First-principles data

Within r2SCAN+U, rutile-type ferrous fluoride is found to have a Debye velocity vD of 3.11 km s⁻¹, a max. P-wave velocity VP over all directions of 6.74 km s⁻¹, a minimum sound velocity over all directions of 1.77 km s⁻¹, an acoustic impedance Z (polycrystal) of 25.5 MRayl and a Cahill minimum thermal conductivity κ_min at 300 K of 1.05 W m-1 K-1.
Within isotropic Eliashberg theory in PBEsol, Sr₃Mg₆In₅ [Immm] is found to have a superconducting critical temperature Tc from the isotropic Eliashberg equations of 0.5 K.
CrPTe₃ [C2/m] was studied in r2SCAN+rVV10, where its phonon mean free path at which the normalized cumulative κL reaches 0.5 (BTE with r2SCAN, T = 300 K) equals 33.0 nm and its four-phonon scattering rate of heat-carrying phonons normalized to their total rate at 300 K (Boltzmann equation, r2SCAN functional) equals 10.4 %.
Within r2SCAN+rVV10, with independent particles, half-Heusler TiNiSb is found to have an extinction coefficient k of the film at 193 nm of 2.20, a n_film(193 nm) of 1.70 and an absorber thickness for OD = 3 at λ = 193 nm of 49 nm.
Sc₄AsS₃ [R3̄m] (spin-orbit: if heavy) was studied in isotropic Eliashberg theory in r2SCAN, where its superconducting critical temperature Tc from the isotropic Eliashberg equations equals 2.4 K.
Within r2SCAN meta-GGA, Nb₄AlC₂ [P6₃/mmc] (wavelength: 633, thickness: 10) is found to have a minimum plasma energy over polarizations of 1.30 eV, a principal plasma energy ratio ħω_p,mid/ħω_p,max of 1, a spectral reflectance at 633 nm of 54 %, a localized surface plasmon resonance quality factor −ε1/ε2 at 633 nm of 0.00, a CIE 1976 lightness (L*) of 77 and a color coordinate a* of -1.
1T-tin(IV) sulfide (temperature: 600, bands: hse06, doping: 19) was studied in Boltzmann transport at a constant relaxation time (r2SCAN's bands fitted to HSE06's, with spin-orbit coupling), where its Seebeck coefficient at 600 K and an electron concentration of 10¹⁹ cm⁻³ in the constant relaxation time approximation equals -439 μV/K, its electron inertial (conductivity) effective mass at 600 K for n = 10¹⁹ cm⁻³ equals 0.43 m0, its Fermi surface complexity factor at an electron concentration of 10¹⁹ cm⁻³ and 600 K equals 6.6, its maximum n-type power factor at 600 K (τ = 10 fs) equals 50.4 μW/(cm K²), its n-type PF_max (best axis, 600 K, τ = 10 fs) equals 69.0 μW/(cm K²) and its n-type power factor anisotropy at 600 K (best-axis peak over worst-axis value at the same doping) equals 5.1.
The (111) surface of HfTa₃Si₂ [Fmm2] was studied in r2SCAN meta-GGA, where its surface energy σ equals 2.61 J/m^2.
Within Boltzmann equation in r2SCAN, with K's mass set to 133, KDyTe₂ [R3̄m] (temperature: 300, grain: 20, mass of: K, mass: 133.0) is found to have a κl,avg (300 K, BTE, r2SCAN, mass of one element modified) of 2.00 W m-1 K-1, a largest principal value of the r2SCAN BTE lattice thermal conductivity tensor at 300 K with the mass of one element artificially altered of 2.29 W m-1 K-1, a r2SCAN BTE phonon thermal conductivity κph in the direction of poorest heat conduction at 300 K, with one element assigned a different mass of 1.43 W m-1 K-1, a r2SCAN-BTE phonon thermal conductivity anisotropy factor (highest/lowest direction) at 300 K after changing the atomic mass of one element of 1.60, a κ_lat (avg., isotopically pure, 300 K, r2SCAN-BTE, mass of one element modified) of 2.02 W m-1 K-1 and a r²SCAN BTE mode-averaged phonon linewidth normalized by frequency at 300 K with mass substitution on one element of 1.64 %.
NiTeO₄ [P2₁/c] was studied in r2SCAN meta-GGA, where its modulus of elasticity in shear equals 93 GPa and its E equals 236 GPa.
HP-clinoenstatite magnesium metasilicate was studied in DD-r2SCANH, where its difference between the lowest direct and fundamental band gaps (E_dir − Eg) in DD-r2SCANH equals 0.14 eV.
Within r2SCAN+rVV10, La₂Si₃ [Imm2] is found to have a modulus of elasticity in shear of 34 GPa and an E of 87 GPa.
trinickel diarsenide [Ibam] was studied in r2SCAN meta-GGA, where its r2SCAN electron-phonon resistivity at 300 K in the lowest-resistivity direction, including any SOC correction equals 18.91 μΩ·cm.
Within Boltzmann equation in r2SCAN+rVV10, with Mg's mass set to 112.4, chalcopyrite MgSnP₂ (temperature: 300, mass of: Mg, mass: 112.4) is found to have a wave-like tunneling fraction of the lattice thermal conductivity at 300 K from the Boltzmann transport equation in r2SCAN with the mass of one element altered of 0.53 %, a four-phonon scattering fraction for heat-carrying modes at 300 K from the Boltzmann transport equation with r2SCAN and an altered atomic mass for one element of 12.9 %, a κ-weighted median phonon MFP at 300 K with mass substitution on one element (Boltzmann transport, r2SCAN meta-GGA) of 370.7 nm, a r2SCAN phonon thermal conductivity in the a direction at 300 K from Boltzmann transport theory with one element's mass artificially altered of 23.14 W m-1 K-1, a b-axis lattice thermal conductivity at 300 K (BTE, r2SCAN) with the atomic mass of one element changed of 23.14 W m-1 K-1 and a lattice thermal conductivity along the c axis at 300 K (BTE, r2SCAN, one element's mass modified) of 25.34 W m-1 K-1.
Within Boltzmann equation in r2SCAN, SrMo₂O₄(PO₄)₂ [P2₁/c] is found to have a fraction of the phonon thermal conductivity carried by interband tunneling at 300 K (r2SCAN BTE) of 18.43 %, a lattice thermal conductivity anisotropy ratio κ_max/κ_min at 300 K (BTE, r2SCAN) of 2.16, a lattice thermal conductivity along the least conductive direction at 300 K (BTE, r2SCAN) of 1.39 W m-1 K-1, an average phonon linewidth-to-frequency ratio at 300 K from the Boltzmann transport equation with r2SCAN of 2.26 % and a directionally averaged lattice contribution to the thermal conductivity at 300 K (DFT, r2SCAN) of 1.95 W m-1 K-1.
Within Boltzmann equation in r2SCAN, arsenopyrite-type rhodium diantimonide is found to have a fraction of the phonon thermal conductivity carried by interband tunneling at 300 K (r2SCAN BTE) of 0.65 %, a lattice thermal conductivity anisotropy ratio κ_max/κ_min at 300 K (BTE, r2SCAN) of 1.44, a lattice thermal conductivity along the least conductive direction at 300 K (BTE, r2SCAN) of 12.38 W m-1 K-1, an average phonon linewidth-to-frequency ratio at 300 K from the Boltzmann transport equation with r2SCAN of 0.32 % and a directionally averaged lattice contribution to the thermal conductivity at 300 K (DFT, r2SCAN) of 16.0 W m-1 K-1.
The (201) surface of Sc₄MgIn₃ [Pmma] was studied in r2SCAN+rVV10, where its surface energy σ equals 1.51 J/m^2.
Within r2SCAN meta-GGA, La4GeAsTe2 [R-3m] is found to have a mean atomic volume of 32.5 A^3/atom.
Within r2SCAN+rVV10, TmCu₂Ge₂ [I4/mmm] is found to have a bulk modulus K of 119 GPa.
AgMn2(PO4)2 [P-1] was studied in r2SCAN+U, where its net magnetic moment μ equals 0.69 μB per atom.
irarsite (IrAsS) [P2₁3] was studied in at 0 K, r2SCAN+rVV10, where its maximum rij^S equals 0.11 pm/V, its maximum n³r (clamped) equals 5.6 pm/V and its best-direction ratio of clamped n³r to the dielectric constant along the field equals 0.33 pm/V.
lithium strontium orthosilicate [I4̄2m] was studied in r2SCAN meta-GGA, where its κph,a (300 K, r2SCAN BTE) equals 5.61 W m-1 K-1, its BTE-calculated b-direction phonon thermal conductivity κph at 300 K in r2SCAN equals 5.61 W m-1 K-1, its κph ∥ c (300 K, BTE, r2SCAN) equals 4.35 W m-1 K-1, its phonon mean free path at which the normalized cumulative κL reaches 0.5 (BTE with r2SCAN, T = 300 K) equals 24.5 nm, its average lattice thermal conductivity κL at 300 K without isotope scattering (Boltzmann transport equation, r2SCAN) equals 5.25 W m-1 K-1 and its four-phonon scattering rate of heat-carrying phonons normalized to their total rate at 300 K (Boltzmann equation, r2SCAN functional) equals 6.1 %.
Within r2SCAN+rVV10, Cu₂CdSiSe₄ [Pmn2₁] is found to have a κph,a (300 K, r2SCAN BTE) of 3.06 W m-1 K-1, a BTE-calculated b-direction phonon thermal conductivity κph at 300 K in r2SCAN of 2.14 W m-1 K-1, a κph ∥ c (300 K, BTE, r2SCAN) of 3.13 W m-1 K-1, a phonon mean free path at which the normalized cumulative κL reaches 0.5 (BTE with r2SCAN, T = 300 K) of 132.1 nm, an average lattice thermal conductivity κL at 300 K without isotope scattering (Boltzmann transport equation, r2SCAN) of 2.80 W m-1 K-1 and a four-phonon scattering rate of heat-carrying phonons normalized to their total rate at 300 K (Boltzmann equation, r2SCAN functional) of 16.0 %.
AgCdInSe₃ [Cm] was studied in Boltzmann equation in r2SCAN+rVV10, where its fraction of the phonon thermal conductivity carried by interband tunneling at 300 K (r2SCAN BTE) equals 12.29 %, its lattice thermal conductivity anisotropy ratio κ_max/κ_min at 300 K (BTE, r2SCAN) equals 1.53, its lattice thermal conductivity along the least conductive direction at 300 K (BTE, r2SCAN) equals 0.68 W m-1 K-1, its average phonon linewidth-to-frequency ratio at 300 K from the Boltzmann transport equation with r2SCAN equals 5.26 %, its mean κ_lat at T = 300 K obtained by solving the phonon Boltzmann equation with r2SCAN force constants equals 0.81 W m-1 K-1 and its r²SCAN+rVV10 κl,avg at T = 300 K and grain size d = 20 nm equals 0.531 W m-1 K-1.
The (101) surface of Sc4Ni4Ge7 [I4/mmm] (no spin) was studied in r2SCAN meta-GGA, where its surface energy σ equals 1.34 J/m^2.
Within DFT (PBEsol), MgZr4N5 [I4/m] is found to have a phonon-limited resistivity along the most conductive direction at 300 K of 10.37 μΩ·cm, a resistivity anisotropy ρ_max/ρ_min of 2.01, an electron-phonon resistivity at 77 K in the Ziman approximation of 1.09 μΩ·cm, a phonon-limited temperature coefficient of resistivity α (300 K) of 0.457 % per K, a Drude transport lifetime τtr at T = 300 K of 9.1 fs and a DFT-PBEsol intraband plasma frequency of 5.87 eV.
Er₂Te₄O₁₁ [C2/c] was studied in Boltzmann equation in r2SCAN, where its fraction of the phonon thermal conductivity carried by interband tunneling at 300 K (r2SCAN BTE) equals 16.42 %, its κph anisotropy (most conductive over least conductive direction) at T = 300 K in r2SCAN equals 2.6, its lattice thermal conductivity along the least conductive direction at 300 K (r2SCAN) equals 1.37 W m-1 K-1, its average frequency-normalised phonon broadening at 300 K at the r2SCAN level equals 2.4 % and its mean κ_lat at T = 300 K obtained by solving the phonon Boltzmann equation with r2SCAN force constants equals 2.56 W m-1 K-1.
Within HSE06 hybrid DFT, Mg₂Zn₃TeS₄ [I4̄m2] is found to have a mean atomic volume of 22.8 A^3/atom.
Sr2Ir3Ga9 [C2/c] was studied in r2SCAN meta-GGA, where its mass per unit volume equals 9.32 g/cm³, its energy above the convex hull of competing phases equals -28 meV atom⁻¹, its E_coh per atom equals 4.19 eV per atom and its N(EF) equals 0.34 per eV per atom.
As measured, HfSiO4 (I41/amd) has a thermal conductivity of 13.3 W/(m K) (polycrystal, 97.6% dense, 303 K, laser flash and hot disk). hafnium orthosilicate [I4₁/amd] was studied in Boltzmann equation in r2SCAN, where its fraction of the phonon thermal conductivity carried by interband tunneling at 300 K (r2SCAN BTE) equals 1.60 %, its lattice thermal conductivity anisotropy ratio κ_max/κ_min at 300 K (BTE, r2SCAN) equals 1.15, its lattice thermal conductivity along the least conductive direction at 300 K (BTE, r2SCAN) equals 19.34 W m-1 K-1, its average phonon linewidth-to-frequency ratio at 300 K from the Boltzmann transport equation with r2SCAN equals 1.00 %, its mean κ_lat at T = 300 K obtained by solving the phonon Boltzmann equation with r2SCAN force constants equals 20.28 W m-1 K-1 and its r²SCAN κl,avg at T = 300 K and grain size d = 20 nm equals 5.98 W m-1 K-1.
K₂Pd₃Se₄ [Fddd] was studied in r2SCAN+rVV10, where its ΔHf equals -0.79 eV per atom.
Within r2SCAN meta-GGA, hexagonal FeInO₃ [P6₃/mmc] is found to have a modulus of elasticity in shear of 74 GPa and an E of 196 GPa.